Calculated properties

- H$_{4}$TeY$_{2}$ (space group No. 166): vdW-DF-cx computed band gap 1.02 eV
- chalcopyrite MgN$_{2}$Si, pressure: 10 GPa: GW (G0W0 from HSE06) computed band gap 5.37 eV; vs expt.: MgN2Si (wurtzite-type superstructure, orthorhombic, Pna21) at ambient pressure: band gap 5.6 eV (powder, X-ray absorption and emission spectroscopy)
- AsB$_{2}$K$_{6}$P$_{3}$ (space group No. 1): revM06 computed band gap 3.32 eV
- CdS$_{3}$SeZn$_{3}$ (space group No. 156): optB88-vdW+U computed band gap 1.55 eV
- AsPRh$_{3}$ (space group No. 24): HISS computed band gap 0.00 eV
- tin cadmium selenide (SnCdSe$_{2}$) (space group No. 186), fixed SnZnSe$_{2}$ cell: rVV10 computed band gap 0.30 eV
- intermetallic WIrTiAl (space group No. 216): HISS computed band gap 0.00 eV
- CdHgZn4S2Te4 (space group C222): HSE06 computed band gap 1.35 eV
- titanium zirconium molybdenum nitride (TiZr$_{2}$MoN$_{4}$) (space group No. 156): HSEsol computed band gap 0.00 eV
- GeRu$_{6}$SiZn$_{4}$ (space group No. 12): LDA (VWN) computed band gap 0.00 eV
- intermetallic Ca$_{2}$Ag$_{5}$AuGa$_{4}$ (space group No. 71): r2SCAN computed band gap 0.00 eV
- As$_{3}$Cs$_{4}$Mg$_{2}$PPb$_{2}$ (space group No. 42): HSE12s computed band gap 0.00 eV
- zinc aluminum tin oxide (ZnAl$_{2}$SnO$_{6}$) (space group No. 146): QSGW computed band gap 6.11 eV
- Pb$_{2}$SSe$_{2}$Sn$_{2}$Te (space group No. 8), -0.8% [010] uniaxial strain: r2SCAN0 computed band gap 1.39 eV
- potassium rhodium selenide (KRhSe$_{2}$) (space group No. 160), +3% equibiaxial strain in (0001): r2SCAN computed band gap 0.97 eV
- intermetallic SrLaAu$_{2}$Ga$_{2}$ (space group No. 164): BLYP computed band gap 0.00 eV